Computed values

Q: What does PBE0 give for 2H-WSe2 [P63/mmc] (under +2.4% of biaxial strain in the (0001) plane) (remark: doubtful: the step to a band edge, which was taken from another method's bands, may not hold here)?
A: The calculated maximum gap around the Fermi energy is 2.038 eV and the calculated energy separation between the highest filled and lowest empty states is 2.038 eV.
Experiment gives WSe2 (P63/mmc) a band gap of 1.2 eV (n-type).

Q: What does PBE+D3(BJ) give for a neutral vacancy on the sulfur sublattice in In2SeS [P-3m1] ((0001)-oriented, in-plane biaxial strain of -1.5%, supercell size 32 atoms)?
A: The calculated maximum gap around the Fermi energy is 0.577 eV and the calculated energy separation between the highest filled and lowest empty states is 0.577 eV.

Q: What does PBEsol give for GeSb2S2Te2 [R3m]?
A: The calculated maximum gap around the Fermi energy is 0.317 eV and the calculated energy separation between the highest filled and lowest empty states is 0.317 eV.

Q: What does HSE06@PBE give for Zn2Pb6S3Se5 [Pm]?
A: The calculated maximum gap around the Fermi energy is 1.080 eV and the calculated energy separation between the highest filled and lowest empty states is 1.080 eV.

Task: estimate the PBE+D3(BJ) result for a neutral selenium-on-sulfur antisite (site 3 of 4) in WSSe [P3m1] (36-atom supercell).
Answer: calculated maximum gap around the Fermi energy 0.664 eV and calculated energy separation between the highest filled and lowest empty states 0.664 eV
When WSSe (P3m1) is measured, the optical gap is 1.84 eV (film, 1 layer, photoluminescence band centre).

Task: estimate the LDA result for a neutral tin-on-silicon antisite (site 1 of 3) in SnSi3C4 [P3m1] (32-atom supercell).
Answer: calculated maximum gap around the Fermi energy 0.997 eV and calculated energy separation between the highest filled and lowest empty states 0.997 eV

Q: What does HSE06@PBE give for antimony on the silicon site (site 2 of 2) in SnHfSi2O8 [I-4m2] (1 of 6 replaced)?
A: The calculated maximum gap around the Fermi energy is 1.832 eV, the calculated energy separation between the highest filled and lowest empty states is 1.272 eV, the total spin magnetic moment of the cell is 1 μB and the largest atomic spin magnetic moment is 0.193 μB.

Q: What does mBJ give for a neutral titanium-on-hafnium antisite in SnTiHf2O8 [Immm] (24-atom supercell)?
A: The calculated maximum gap around the Fermi energy is 3.073 eV and the calculated energy separation between the highest filled and lowest empty states is 3.073 eV.

Task: estimate the PBE0@PBE result for Zr2HfGeO8 [Pm].
Answer: calculated maximum gap around the Fermi energy 6.356 eV and calculated energy separation between the highest filled and lowest empty states 6.356 eV

Q: What does HSE06+D3(BJ) give for indium on the selenium site in MgSe2O5 (magnesium diselenite) [Pbcn] (1 of 8 replaced) (remark: doubtful: a missing or small moment may come from starting with too little spin, or none)?
A: The calculated maximum gap around the Fermi energy is 3.605 eV, the calculated energy separation between the highest filled and lowest empty states is 0.000 eV, the total spin magnetic moment of the cell is 0.000 μB and the largest atomic spin magnetic moment is 0.000 μB.

Q: What does HSE03 give for a neutral vacancy on the gallium sublattice in a sheet of GaInSe2 (48-atom supercell)?
A: The calculated maximum gap around the Fermi energy is 1.456 eV and the largest atomic spin magnetic moment is 0.116 μB.

Q: What does PBE0 give for a neutral phosphorus-on-indium antisite in In3SrNaP4 [P-43m] (36-atom supercell)?
A: The calculated maximum gap around the Fermi energy is 0.834 eV and the calculated energy separation between the highest filled and lowest empty states is 0.834 eV.

Q: What does LDA give for Li6F5Cl [P2/m] (remark: doubtful: it relaxed to a cell whose proportions differ from the given one's by over 8%)?
A: The calculated maximum gap around the Fermi energy is 5.484 eV and the calculated energy separation between the highest filled and lowest empty states is 5.484 eV.

Q: What does LDA give for Al2PSb [P-4m2]?
A: The calculated maximum gap around the Fermi energy is 0.557 eV and the calculated energy separation between the highest filled and lowest empty states is 0.557 eV.

Q: What does PBE give for a neutral vacancy on the arsenic sublattice in CuK2As [Cmcm] (32-atom supercell) (remark: doubtful: the moment doesn't fit the electron count, so bands are partly filled on this k-mesh)?
A: The calculated maximum gap around the Fermi energy is 0.659 eV and the calculated energy separation between the highest filled and lowest empty states is 0.000 eV.

Task: estimate the LDA (VWN) result for Mg3Zn2O5 [C2/m].
Answer: calculated maximum gap around the Fermi energy 2.563 eV and calculated energy separation between the highest filled and lowest empty states 2.563 eV

Task: estimate the HSE06 result for cadmoselite (cadmium selenide).
Answer: calculated maximum gap around the Fermi energy 1.702 eV and calculated energy separation between the highest filled and lowest empty states 1.702 eV
Experimentally, it has a band gap of 1.7 eV (hexagonal).

Task: estimate the r²SCAN result for germanium on the gallium site in AlGaYN3 [Cm] (1 of 6 replaced).
Answer: calculated maximum gap around the Fermi energy 2.544 eV and calculated energy separation between the highest filled and lowest empty states 0.000 eV

Q: What does AM05 give for half-Heusler BiCoHf?
A: The calculated maximum gap around the Fermi energy is 1.012 eV and the calculated energy separation between the highest filled and lowest empty states is 1.012 eV.

Q: What does rSCAN give for P substituting for S in zinc-blende ZnS [F-43m] (25% P)?
A: The calculated maximum gap around the Fermi energy is 2.391 eV and the calculated energy separation between the highest filled and lowest empty states is 0.000 eV.
Experiment gives undoped ZnS (sphalerite, F-43m) a band gap of 3.6 eV (at Γ).

Task: estimate the r²SCAN result for ZnMgO2 [R3m].
Answer: calculated maximum gap around the Fermi energy 1.987 eV and calculated energy separation between the highest filled and lowest empty states 1.987 eV
In the lab, Mg0.5Zn0.5O (alloy) shows a band gap of 4.5 eV (film).

Task: estimate the HSE06@PBE result for a neutral vacancy on the oxygen sublattice (site 3 of 4) in Zr2PbBaO6 [Amm2] (30-atom supercell) (remark: doubtful).
Answer: calculated maximum gap around the Fermi energy 2.587 eV

Q: What does HSEsol give for a neutral As-on-Tl antisite (next to 1 As and 3 P) in Tl3Al3P3SbAs2 [P31m] (36-atom cell)?
A: The calculated maximum gap around the Fermi energy is 0.832 eV and the calculated energy separation between the highest filled and lowest empty states is 0.832 eV.

Task: estimate the PBEsol result for silicon on the nitrogen site in nitratine (sodium nitrate) (1 of 6 replaced).
Answer: calculated maximum gap around the Fermi energy 3.069 eV and calculated energy separation between the highest filled and lowest empty states 0.000 eV